First-principles data

Experimentally, Si0.2Ge0.8 (hexagonal (lonsdaleite, 2H) random alloy, P63/mmc) has a band gap of 0.57 eV (nanostructure, 4 K, photoluminescence). With HSE06, we obtain for the (001) surface of Ge4Si (I41/amd) (14.0 Å film, hydrogen-capped) a calculated E_g^dir of 1.487 eV and a surface energy referenced to the bulk and molecular H2 of 0.599 J m⁻².
With PBEsol+D3(BJ), we obtain for a (1 0 0)-oriented surface of Ca2MgSe3 (Immm) (8.1 Å thick film) a calculated E_g^dir of 1.431 eV.
Calculations on a (1 0 0)-oriented surface of Ga2OY4 (I4/mmm) (4.5 Å thick film) with HISS+SOC yield a calculated E_g^dir of 0.232 eV.
With HISS+SOC, we obtain for the (11-20) surface of HgZn4STe4 (R3m) (4.3 Å film) a calculated E_g^dir of 3.144 eV.